Calculated properties

Within r²SCAN, ScCrO4 in I4_1/amd is found to have a largest atomic moment of 0.80 μB, a magnetisation of 0.17 T, a size of the spin polarisation at Fermi level of 100 % and a lead of parallel spins over the best other order of 17 meV per magnetic atom.
K2Lu2Pb2F in I4/mmm was studied in r²SCAN, where its largest atomic moment equals 0.11 μB, its magnetisation equals 0.04 T, its size of the spin polarisation at Fermi level equals 7 % and its lead of parallel spins over the best other order equals 12.1 meV per magnetic atom.
Co5NiPt2 in P4/mmm was studied in r²SCAN, where its largest atomic moment equals 2.11 μB, its magnetisation equals 1.37 T, its size of the spin polarisation at Fermi level equals 69 % and its lead of parallel spins over the best other order equals 117 meV per magnetic atom.
KFe2F6 in P4/mmm was studied in r2SCAN+U, where its largest atomic moment equals 3.83 μB, its magnetisation equals 0.00 T, its size of the spin polarisation at Fermi level equals 0.0 % and its lead of parallel spins over the best other order equals -46 meV per magnetic atom.
Within r2SCAN+U, LuFe4Hf3O12 in Cmcm is found to have a largest atomic moment of 3.93 μB, a magnetisation of 0.00 T and a lead of parallel spins over the best other order of -27 meV per magnetic atom.
9R-cesium nickel fluoride was studied in r2SCAN+U, where its largest atomic moment equals 1.75 μB, its magnetisation equals 0.00 T and its lead of parallel spins over the best other order equals -18 meV per magnetic atom. Experimentally, CsNiF3 (P63/mmc) has an ordered moment of 2.26 μB (for Ni, neutron diffraction). Experimentally, CsNiF3 (phase not stated) has a saturation moment per atom of 0.12 μB (4.2 K, not the form ordering near 2.7 K).
Within r²SCAN, RbTiMo2O8 in P-3m1 (remark: the magnetic order is undecided) is found to have a largest atomic moment of 0.43 μB, a magnetisation of 0.06 T and a lead of parallel spins over the best other order of 0.0 meV per magnetic atom.
GdTe2O5Cl in P4/nmm was studied in r2SCAN+rVV10, where its largest atomic moment equals 6.93 μB, its magnetisation equals 0.00 T and its lead of parallel spins over the best other order equals -1 meV per magnetic atom.
Within r2SCAN+U, chromium ferrite in Cmc2_1 is found to have a largest atomic moment of 3.84 μB, a magnetisation of 0.34 T and a lead of parallel spins over the best other order of -45 meV per magnetic atom. Experiment gives Fe2CrO4 (spinel, Fd-3m) a saturation moment per atom of 0.343 μB (4 K).
Mn2O3(OH) in Pc was studied in r2SCAN+U, where its largest atomic moment equals 3.37 μB, its magnetisation equals 1.34 T, its size of the spin polarisation at Fermi level equals 100 % and its lead of parallel spins over the best other order equals 10 meV per magnetic atom.
CsVF3 in R-3m was studied in r²SCAN, where its largest atomic moment equals 2.23 μB, its magnetisation equals 0.00 T and its lead of parallel spins over the best other order equals -101 meV per magnetic atom.
SrOsNbO6 in P312 was studied in r²SCAN, where its largest atomic moment equals 1.39 μB, its magnetisation equals 0.00 T and its lead of parallel spins over the best other order equals -8 meV per magnetic atom.
Within r2SCAN+U, Bi2CoHfO6 in Pc is found to have a largest atomic moment of 2.64 μB, a magnetisation of 0.00 T and a lead of parallel spins over the best other order of -0.6 meV per magnetic atom.
MnNi2Be2 in P4mm was studied in r²SCAN (remark: the magnetic order is undecided), where its largest atomic moment equals 3.55 μB, its magnetisation equals 0.15 T and its size of the spin polarisation at Fermi level equals 27 %.
Ca2MnN3 in Immm was studied in r2SCAN+rVV10, where its largest atomic moment equals 2.14 μB, its magnetisation equals 0.16 T, its size of the spin polarisation at Fermi level equals 72 % and its lead of parallel spins over the best other order equals 21 meV per magnetic atom.
Within r2SCAN+U, nickel oxyhydroxide in Pmn2_1 is found to have a largest atomic moment of 1.17 μB, a magnetisation of 0.39 T, a size of the spin polarisation at Fermi level of 100 % and a lead of parallel spins over the best other order of 56 meV per magnetic atom.